DFT results

- CaAlSi [I41md]: r2SCAN+SOC density of states within about 0.4 eV of the Fermi energy 0.335 states/eV per atom
- ordered Mg0.5Cd0.125Zn0.375O [P1, No. 1]: r²SCAN unit-cell parameter a 3.293 angstrom, length of lattice vector b 6.183 angstrom, cell length c 10.21 angstrom
- (101) ordered Hf0.8Zr0.2Co surface [P4/mmm, No. 123], 9.2 Å film: r²SCAN γ_surf 2.58 J m⁻²
- U4SbPN4 [Cmmm, No. 65]: HSE total magnetic moment per atom 0.60 μB/atom
- HfSnO4 [Pmn2_1, No. 31]: WC theoretical largest energy gap near the Fermi level 2.322 eV, theoretical energy of the lowest unoccupied state relative to the highest occupied state 2.322 eV
- Ca3AuAl3Ge2 [P31m, No. 157], neutral vacant calcium site, 27-atom cell: GGA-PBEsol density of states within about 0.4 eV of the Fermi energy 0.300 states/eV per atom
- (11-20) ordered ScP0.5As0.5 surface [P6_3/mmc, No. 194], 3.8 Å film: GGA-PBEsol ionisation energy 5.33 eV
- Lu2Te3 [Fddd], (010) surface, 11.9 Å film: HSE ⟨dNN⟩ 2.966 angstrom, slab thickness between the outermost nuclei 10.02 angstrom, minimum distance between any two atoms 2.918 angstrom
- MgTi2CuZn2CdSi2 [Amm2, No. 38]: PET-MAD-S 1.6 (machine-learned potential) transverse elastic wave velocity in the polycrystal 2.908 km/s, elastic Debye temperature θD 386.3 K
- Cs2GeI4 [I4/mmm], neutral Cs vacancy, 35-atom cell: r²SCAN average outward displacement of the defect's nearest neighbors 0.073 angstrom, greatest distance moved by any host atom 0.201 angstrom
- CaZn2Al2, (100)-oriented film, about 8 Å thick, with Ga for the outermost Al: DFT-LDA electron work function 3.97 eV
- (100) NiIn3 surface [P4_2/mnm, No. 136], 13.5 Å film: GGA-PBEsol theoretical energy gap 0.00 eV
- La4GeBiTe2 [P2/m, No. 10], molybdenum substituting for bismuth, 1 in 4: GGA-PBEsol density of states within about 0.4 eV of the Fermi energy 0.289 states/eV per atom
- CeCuOS [P4/nmm, No. 129]: GGA-PBEsol cell volume per atom 15.3 Å3/atom; vs experiment: volume 16.06 Å³/atom (diffraction)
- AlPS4 [C2/m, No. 12], neutral vacant sulfur site (3-fold site), 48-atom cell, from the pure elements: SevenNet-l3i5+D3(BJ) (machine-learned potential) formation energy E_f 1.44 eV
- (001) BaCdS2 surface [Pnma, No. 62], 6.9 Å film: GGA-PBEsol theoretical smallest valence-to-conduction band gap at the same k-point 2.217 eV
- α-MgCl2: rSCAN average electron effective mass 0.39 m_0
- FeTa2S6 [C2/m, No. 12]: HSE density of states within about 0.4 eV of the Fermi energy 0.057 states/eV per atom, spin polarization near the Fermi level 19.09 %, highest spin moment of any atom 2.531 μB
- Rb2PuCl6 [P-3m1, No. 164]: r²SCAN theoretical largest energy gap near the Fermi level 1.538 eV, theoretical energy of the lowest unoccupied state relative to the highest occupied state 0.803 eV
- HgZnTe2 [I-42d], (110) surface, 11.1 Å film: MS-B86bl ionisation energy 4.95 eV
- Ba4O3 [R-3m], K substituting for Ba (3-fold site), 1 in 16: vdW-DF2 density of states within about 0.4 eV of the Fermi energy 0.421 states/eV per atom
- (100) ordered In0.8Ga0.2P surface [I-4m2, No. 119], 6.1 Å film: GGA-PBEsol electron affinity 4.79 eV
- In2Ga4Te5Se [Cm, No. 8], 2D slab, 1 layer: HSE06+D3(BJ) (remark: doubtful) ionisation energy 5.50 eV
- La3B2N4 [Immm, No. 71], oxygen substituting for nitrogen, 1 in 16: HSE substitution energy E_sub -2.80 eV
- SrSn2Te3 [Pmc21], (110) surface, 8.0 Å film: HSE ⟨dNN⟩ 3.007 angstrom, slab thickness between the outermost nuclei 8.213 angstrom, minimum distance between any two atoms 2.925 angstrom
- clinohedrite (CaH2ZnSiO5), neutral vacant hydrogen site (site 2 of 2), 40-atom cell: r2SCAN50 (remark: doubtful) theoretical largest energy gap near the Fermi level 6.717 eV
- Cs3IrH6 [Fm-3m], (110) surface, 9.5 Å film: r2SCAN+D3(BJ)+SOC ionisation energy 2.98 eV
- Fe11Si [C2/m, No. 12], osmium substituting for iron (site 1 of 5), 1 in 33: HSE density of states within about 0.4 eV of the Fermi energy 0.379 states/eV per atom, spin polarization near the Fermi level -37.89 %, net μ_spin per cell 90.33 μB, highest spin moment of any atom 3.095 μB
- RhZn2Al6 [P-62m, No. 189]: GGA-PBEsol E_form -0.25 eV per atom
- TaPt [P4/mmm, No. 123]: EAM (force field) (remark: doubtful: it relaxed to a cell whose proportions differ from the given one's by over 8%) cell volume per atom 16.6 Å3/atom
- Mg5ZnO6 [P-3m1], In substituting for Zn, 1 in 4: r²SCAN substitution energy E_sub 2.64 eV
- ordered Ba0.5Sr0.5Mg2 [F-43m, No. 216]: DFT-LDA density of states within about 0.4 eV of the Fermi energy 0.811 states/eV per atom